MACE-MPA-0 (machine-learned potential) predicts that Pb2Ge5Si5 in P3m1 has a polycrystalline shear modulus in the Voigt-Reuss-Hill approximation of 26.03 GPa, an aggregate Young's modulus Y (VRH) of 68.46 GPa, an elastic tensor component C11 of 96.97 GPa, an elastic tensor component C12 of 40.15 GPa, an elastic tensor component C13 of 41.76 GPa and an elastic tensor component C33 of 116.7 GPa. GGA-PBEsol predicts that the copper indium gallium oxide Cu2InGaO4 in P-3m1 has a polycrystalline shear modulus in the Voigt-Reuss-Hill approximation of 43.62 GPa, an aggregate Young's modulus Y (VRH) of 119.0 GPa, an elastic tensor component C11 of 188.2 GPa, an elastic tensor component C12 of 86.27 GPa and an elastic tensor component C13 of 110.8 GPa. MACE-MPA-0+D3(BJ) (machine-learned potential) gives BiPTe2 in P3m1 a polycrystalline shear modulus in the Voigt-Reuss-Hill approximation of 14.26 GPa, an aggregate Young's modulus Y (VRH) of 38.58 GPa, an elastic tensor component C11 of 67.89 GPa, an elastic tensor component C12 of 30.86 GPa, an elastic tensor component C13 of 36.00 GPa and an elastic tensor component C33 of 53.05 GPa. GFN1-xTB (tight binding) predicts that CuAu-ordered InGaP2 has a polycrystalline shear modulus in the Voigt-Reuss-Hill approximation of 33.17 GPa, an aggregate Young's modulus Y (VRH) of 86.28 GPa, an elastic tensor component C11 of 123.2 GPa, an elastic tensor component C12 of 35.77 GPa, an elastic tensor component C13 of 57.05 GPa and an elastic tensor component C33 of 102.7 GPa. PET-OMat-S (machine-learned potential) predicts that Ti2CrPt in Fm-3m (on the lattice of Ti2MoPt) has a polycrystalline shear modulus in the Voigt-Reuss-Hill approximation of 64.11 GPa, an aggregate Young's modulus Y (VRH) of 167.2 GPa, an elastic tensor component C11 of 237.5 GPa, an elastic tensor component C12 of 94.05 GPa, an elastic tensor component C44 of 59.49 GPa and an isotropic Poisson ratio (VRH) of 0.304. MACE-MPA-0 (machine-learned potential) gives the lanthanum carbide LaC6 in P6_3/mmc a polycrystalline shear modulus in the Voigt-Reuss-Hill approximation of 72.51 GPa, an aggregate Young's modulus Y (VRH) of 194.7 GPa, an elastic tensor component C11 of 530.4 GPa, an elastic tensor component C12 of 41.90 GPa, an elastic tensor component C13 of 71.00 GPa and an elastic tensor component C33 of 433.7 GPa. SevenNet-l3i5 (machine-learned potential) predicts that the silver gallium aluminum oxide Ag2GaAlO4 in P-3m1 has a polycrystalline shear modulus in the Voigt-Reuss-Hill approximation of 48.34 GPa, an aggregate Young's modulus Y (VRH) of 130.6 GPa, an elastic tensor component C11 of 237.0 GPa, an elastic tensor component C12 of 81.68 GPa, an elastic tensor component C13 of 74.03 GPa and an elastic tensor component C33 of 407.4 GPa. GGA-PBE predicts that zinc telluride in P6_222 has a polycrystalline shear modulus in the Voigt-Reuss-Hill approximation of 25.64 GPa, an aggregate Young's modulus Y (VRH) of 65.30 GPa, an isotropic Poisson ratio (VRH) of 0.273, a longitudinal wave velocity of the polycrystalline aggregate of 3.697 km/s, a polycrystalline transverse sound velocity of 2.064 km/s and an elastic-constant Debye temperature T_D of 229.1 K. In experiments on ZnTe (F-43m), the shear modulus is 23.5 GPa, the Young's modulus is 61 GPa (literature aggregate value), the Poisson's ratio is 0.3, the longitudinal speed of sound is 3.8 km/s (298 K) and the Debye temperature is 223 K. GGA-PBE predicts that Ca3SiS in Pm-3m has a polycrystalline shear modulus in the Voigt-Reuss-Hill approximation of 27.94 GPa, an aggregate Young's modulus Y (VRH) of 68.23 GPa, an elastic tensor component C11 of 109.3 GPa, an elastic tensor component C12 of 6.46 GPa and an elastic tensor component C44 of 18.11 GPa. MACE-MPA-0 (machine-learned potential) gives Mn2SeTe in P-4m2 (remark: not the ground state) a polycrystalline shear modulus in the Voigt-Reuss-Hill approximation of 14.41 GPa, an aggregate Young's modulus Y (VRH) of 38.81 GPa, an elastic tensor component C11 of 63.92 GPa, an elastic tensor component C12 of 25.46 GPa, an elastic tensor component C13 of 35.42 GPa and an elastic tensor component C33 of 57.87 GPa. GGA-PBEsol predicts that GeSi3C4 in P3m1 has a polycrystalline shear modulus in the Voigt-Reuss-Hill approximation of 174.1 GPa, an aggregate Young's modulus Y (VRH) of 411.1 GPa, an elastic tensor component C11 of 470.7 GPa, an elastic tensor component C12 of 112.3 GPa and an elastic tensor component C13 of 61.53 GPa. MACE-MPA-0 (machine-learned potential) gives FeMn2Ni intermetallic in P4/mmm a polycrystalline shear modulus in the Voigt-Reuss-Hill approximation of 96.04 GPa, an aggregate Young's modulus Y (VRH) of 223.9 GPa, an elastic tensor component C11 of 177.2 GPa, an elastic tensor component C12 of 43.79 GPa, an elastic tensor component C13 of 91.70 GPa and an elastic tensor component C33 of 227.6 GPa. GFN1-xTB (tight binding) gives diamond-cubic germanium in Fd-3m a polycrystalline shear modulus in the Voigt-Reuss-Hill approximation of 33.71 GPa, an aggregate Young's modulus Y (VRH) of 87.04 GPa, an elastic tensor component C11 of 104.8 GPa, an elastic tensor component C12 of 51.67 GPa, an elastic tensor component C44 of 39.52 GPa and an isotropic Poisson ratio (VRH) of 0.291. As measured, it has a shear modulus of 54.5 GPa (isotropic aggregate from single-crystal elastic data), a Young's modulus of 128 GPa, a C11 of 128.5 GPa (cubic, 298 K), a C12 of 48.3 GPa (single crystal, 298 K), a C44 of 67.7 GPa (diamond structure, 298 K) and a Poisson's ratio of 0.28. PET-MAD-S 1.6+D3(BJ) (machine-learned potential) gives Al4TeSe2S in P3m1 a polycrystalline shear modulus in the Voigt-Reuss-Hill approximation of 17.84 GPa, an aggregate Young's modulus Y (VRH) of 44.59 GPa, an elastic tensor component C11 of 91.84 GPa, an elastic tensor component C12 of 24.52 GPa, an elastic tensor component C13 of 10.45 GPa and an elastic tensor component C33 of 31.99 GPa. PET-OMat-S (machine-learned potential) predicts that Mo2PtAg in Pmm2 has a polycrystalline shear modulus in the Voigt-Reuss-Hill approximation of 63.44 GPa and an aggregate Young's modulus Y (VRH) of 173.2 GPa. GGA-PBEsol gives cadmium titanium oxide in R3c a polycrystalline shear modulus in the Voigt-Reuss-Hill approximation of 64.00 GPa, an aggregate Young's modulus Y (VRH) of 167.9 GPa, an elastic tensor component C11 of 297.6 GPa, an elastic tensor component C12 of 147.5 GPa and an elastic tensor component C13 of 87.65 GPa. Experiment gives CdTiO3 (perovskite, Pnma) a shear modulus of 98 GPa (isotropic aggregate). PBE+D4 predicts that the cadmium zinc oxide CdZnO2 in P3m1 has a polycrystalline shear modulus in the Voigt-Reuss-Hill approximation of 22.46 GPa, an aggregate Young's modulus Y (VRH) of 62.99 GPa, an elastic tensor component C11 of 133.2 GPa, an elastic tensor component C12 of 85.86 GPa, an elastic tensor component C13 of 89.43 GPa and an elastic tensor component C33 of 187.1 GPa. SevenNet-0 (machine-learned potential) predicts that Zr6PtGa2 intermetallic in P-62m has a polycrystalline shear modulus in the Voigt-Reuss-Hill approximation of 7.97 GPa, an aggregate Young's modulus Y (VRH) of 23.30 GPa, an elastic tensor component C11 of 122.2 GPa, an elastic tensor component C12 of 103.2 GPa, an elastic tensor component C13 of 89.26 GPa and an elastic tensor component C33 of 110.6 GPa. MACE-MPA-0 (machine-learned potential) predicts that PtRuGeSi in Pmc2_1 has a polycrystalline shear modulus in the Voigt-Reuss-Hill approximation of 65.84 GPa and an aggregate Young's modulus Y (VRH) of 173.9 GPa. PET-OMat-S (machine-learned potential) predicts that simple cubic bismuth has a polycrystalline shear modulus in the Voigt-Reuss-Hill approximation of 18.05 GPa, an aggregate Young's modulus Y (VRH) of 47.68 GPa, an elastic tensor component C11 of 96.80 GPa, an elastic tensor component C12 of 18.22 GPa, an elastic tensor component C44 of 10.07 GPa and an isotropic Poisson ratio (VRH) of 0.321. Measurements on Bi (R-3m) find a shear modulus of 11.9 GPa (295 K, measured on polycrystal). Measurements on Bi (rhomboedrisch, R-3m) find a Young's modulus of 33 GPa. Measurements on Bi (α-As type, R-3m) find a Poisson's ratio of 0.33. MACE-MPA-0 (machine-learned potential) predicts that baddeleyite-type hafnia has a polycrystalline shear modulus in the Voigt-Reuss-Hill approximation of 92.19 GPa, an aggregate Young's modulus Y (VRH) of 240.7 GPa, a ΔE relative to P42/nmc of -46.70 meV/atom, an isotropic Poisson ratio (VRH) of 0.305, a longitudinal wave velocity of the polycrystalline aggregate of 5.759 km/s and a polycrystalline transverse sound velocity of 3.050 km/s. In experiments on it, the shear modulus is 109.2 GPa (powder, sonic resonance at room temperature) and the Young's modulus is 240 GPa (monoclinic, 298 K). In experiments on HfO2 (phase not stated), the Poisson's ratio is 0.25 (bulk value). GGA-PBEsol predicts that CsCl-type cesium bromide in Pm-3m has a polycrystalline shear modulus in the Voigt-Reuss-Hill approximation of 9.48 GPa, an aggregate Young's modulus Y (VRH) of 23.71 GPa, an elastic tensor component C11 of 31.14 GPa, an elastic tensor component C12 of 8.17 GPa and an elastic tensor component C44 of 8.34 GPa. Experiment gives it a shear modulus of 8.9 GPa (polycrystal, 293 K, Hill average computed from single-crystal elastic constants), a Young's modulus of 23 GPa (cubic, polycrystal, 293 K), a C11 of 34.37 GPa (single crystal, 4.2 K), a C12 of 8.4 GPa (CsCl type, single crystal, 298 K) and a C44 of 7.5 GPa (single crystal, 293 K, ultrasonic). PET-OMat-S (machine-learned potential) gives VHfCN in R3m a polycrystalline shear modulus in the Voigt-Reuss-Hill approximation of 145.1 GPa, an aggregate Young's modulus Y (VRH) of 364.3 GPa, an elastic tensor component C11 of 447.9 GPa, an elastic tensor component C12 of 154.6 GPa, an elastic tensor component C13 of 147.9 GPa and an elastic tensor component C33 of 436.1 GPa. MACE-MPA-0+D3(BJ) (machine-learned potential) gives the lutetium aluminum oxide LuAl3O6 in R3 a polycrystalline shear modulus in the Voigt-Reuss-Hill approximation of 104.9 GPa, an aggregate Young's modulus Y (VRH) of 267.6 GPa, an elastic tensor component C11 of 378.8 GPa, an elastic tensor component C12 of 166.2 GPa, an elastic tensor component C13 of 103.5 GPa and an elastic tensor component C33 of 307.3 GPa.